First-principles data

crystal	symmetry	case	experimental value	theory	remark	result
HgPb₂Br₄	C2/m, #12	-	-	rev-vdW-DF2	-	conduction-band effective mass 0.25 m_e
In₂Al₂PBi₃	P3m1, #156	constrained to the In₂Al₂PSb₃ lattice	-	rev-vdW-DF2	-	calculated band gap 0.00 eV
Hf2Ge	I4/mcm	-	-	mBEEF	-	N(E) within ~0.2 eV of E_F 0.390 states/eV per atom
CaLaIrCu	Amm2, #38	-	-	BLYP	-	formation energy -0.61 eV atom⁻¹
RaSrSTe	R3m, #160	+2% uniaxial strain parallel to [0001]	-	r2SCAN	-	calculated direct gap E_g,dir 2.489 eV
Al₅N₄P	Imm2, #44	-	-	AM05	-	cell volume per atom 11.9 Å^3/atom
MgWSe₄	C2/c, #15	-	-	r2SCAN+rVV10	-	W–neighbour distance averaged over the 6 closest atoms 2.541 Å
ordered CsLi₂As₀.₅Sb₀.₅	Pmm2, #25	-	-	HSE06	-	formation energy -0.66 eV atom⁻¹
Cs₂KAc₃Te₆	C2/m, #12	-	-	PET-MAD-S 1.6 (machine-learned potential)	-	G_VRH 14.46 GPa; VRH-averaged elastic modulus E 35.81 GPa; Γ-point frequency of the computational cell's topmost phonon branch 111.8 cm-1; energy of mixing ΔE_mix (reference states: CsAcTe₂ and KAcTe₂, both in space group R-3m) 9.639 meV per atom; Poisson's ratio from the Hill-averaged bulk and shear moduli 0.239; polycrystalline longitudinal sound velocity 2.764 km s⁻¹
ordered Si₀.₅Sn₀.₂₅Ge₀.₂₅	Cc, #9	-	-	PET-OMAD-S (machine-learned potential)	-	cell volume per atom 23.8 Å^3/atom
Mg6Te5S	P31m	-	-	r2SCAN	-	formation energy -1.14 eV atom⁻¹
NbSi₃C₄	R3m, #160	-	-	RPA@r2SCAN	-	formation energy -0.08 eV atom⁻¹
Nb₂Ni₃Co	R-3m, #166	at 7.5 GPa	-	PBEsol	-	length of lattice vector a 4.667 Å; cell length c 11.55 Å; crystallographic density D_x 9.626 g/cm^3; average nearest-neighbor distance ⟨d_NN⟩ 2.470 Å; minimum first-shell distance around Co 2.349 Å; maximum first-shell bond length around cobalt 2.349 Å
GaAl2N3	I-4m2	-4.5% uniaxial strain along [001]	GaAl2N3 (alloy, P63mc): band gap 4.87 eV (film, optical transmittance and reflectance)	LDA	-	calculated direct gap E_g,dir 3.372 eV
L12 Ni₃Sn	Pm-3m, #221	-0.8% uniaxial strain parallel to [001]	-	PET-OMAD-S (machine-learned potential)	-	lowest q = 0 optical phonon frequency ν_opt (minus sign if imaginary) 145.9 cm-1
Cu₄Si	I4/m, #87	-	-	r2SCAN	without LO-TO splitting	maximum zone-center phonon frequency (no LO-TO splitting) 277 cm-1